DFT results

At the DFT (r2SCAN) level, HfCoAl₄ [Pmma] shows a volume of 15.5 Å³ per atom.
According to DFT (r2SCAN), SrIn₂Ga [Amm2] has a volume of 26.6 Å³ per atom.
According to DFT (r2SCAN), Ta₃FeRu₂ [P4/mmm] has a volume of 15.3 Å³ per atom.
According to DFT (r2SCAN), Mg8Zr [I4/mmm] has a volume of 22.3 Å³ per atom.
At the r²SCAN+rVV10 level, Ag₃PaCl₈ [C222] shows a volume of 26.6 Å³ per atom.
At the r²SCAN+U level, Cs₂NpV₃F₁₂ [C2/m] shows a volume of 16.8 Å³ per atom.
At the r²SCAN+rVV10 level, RbSnP₂S₇ [C2] shows a volume of 25.5 Å³ per atom.
According to DFT (r2SCAN), Sc₂Pt₃Si₅ [Ibam] has a volume of 16.2 Å³ per atom.
At the DFT (r2SCAN) level, YAu2Cd [Fm-3m] shows a volume of 20.8 Å³ per atom.
At the DFT (r2SCAN) level, In₇Ga₂Bi₂ [C2/m] shows a volume of 26.4 Å³ per atom.
At the DFT (r2SCAN) level, α-sodium disulfide shows a volume of 22.3 Å³ per atom. When Na2S2 (R-3m) is measured, the volume is 26.23 Å³/atom (diffraction).
According to DFT (r2SCAN), La₅YIn₄ [P4/mmm] has a volume of 32.3 Å³ per atom.
According to r²SCAN+rVV10, Tl₅PS₄Cl₂ [Amm2] has a volume of 28.4 Å³ per atom.
At the r²SCAN+rVV10 level, La₃BiO [Pm3̄m] shows a volume of 25.7 Å³ per atom.
At the DFT (r2SCAN) level, CeAc₂N₃ [Cmc2₁] shows a volume of 23.3 Å³ per atom.
According to DFT (r2SCAN), Sc6Si2Bi [Immm] has a volume of 21.6 Å³ per atom.